| formula | symmetry | system | theory | work function Φ [eV] | measured |
|---|---|---|---|---|---|
| MnP-type platinum monogermanide | - | (100) slab, thickness t = 5.8 Å | DFT (PBE) | 4.87 | - |
| lithium vanadium oxide Li$_{2}$VO$_{3}$ | Cc | (010) slab, thickness t = 12.7 Å | DFT (r2SCAN) | 4.97 | - |
| Zr$_{2}$Ag intermetallic | I4/mmm | (001) slab, thickness t = 17.9 Å | optB88-vdW | 4.02 | - |
| δ-tungsten mononitride | - | (11-20) slab, thickness t = 10.0 Å | r²SCAN+rVV10 | 4.58 | WN (phase not stated): work function 5 eV |
| PdPtSbSn | P3m1 | (11-20) slab, thickness t = 6.2 Å | DFT (PBEsol) | 4.51 | - |
| aluminum antimonide | - | (110)-oriented film, thickness ≈ 9 Å, N substituted for the outermost Sb | DFT (r2SCAN) | 4.83 | - |
| Ta$_{3}$Ge$_{4}$Si$_{2}$ | C222 | (001) slab, thickness t = 6.7 Å | DFT (PBE) | 4.05 | - |
| lanthanum copper silicide LaCu$_{2}$Si$_{2}$ | I4/mmm | (100) slab, thickness t = 6.2 Å | DFT (r2SCAN) | 3.86 | - |
| GST-225 | Cm | (010) slab, thickness t = 9.0 Å | LAK | 4.53 | Ge2Sb2Te5 (metastable rock salt, Fm-3m): work function 5.1 eV (film, (111) face, laser photoemission) |
| fluorite-type cobalt disilicide | - | (111) slab, thickness t = 9.2 Å | DFT-LDA | 5.39 | CoSi2 (Fm-3m): work function 4.55 eV (polycrystal) |
| B2 NiAl | Pm-3m | (110) surface, 6.1 Å film | DFT (PBEsol) | 4.81 | work function 4.8 eV (single crystal, (110) face) |
| Ni3P2Cl2 | C2/m | (010) surface, 4.7 Å film | DFT (PBE) | 4.95 | - |